Computed values

compound & space group & system & measured & theory & average volume per atom [Å³/atom] \\
\hline
Cd3ZnO4 & P-43m & - & - & HSEsol & 14.6 \\
HfTiO & #156 & - & - & DFT-PBEsol & 13.5 \\
TiIr & Cmmm & - & TiIr (P4/mmm): volume = 15.21 Å³/atom (diffraction) & r2SCAN+rVV10 & 14.7 \\
SiGeS2Se2 & #12 & - & - & rVV10 & 21.3 \\
InAl4Sb5 & #44 & +3% (001) biaxial strain & - & PET-OMAD-S (machine-learned potential) & 30.9 \\
WNi2 & #71 & +2% (001) biaxial strain & - & DFT-r2SCAN & 12.4 \\
NaCu2VSe4 & #111 & - & - & DFT-r2SCAN & 27.5 \\
IrAu3 & #221 & - & - & r2SCAN-L & 17.1 \\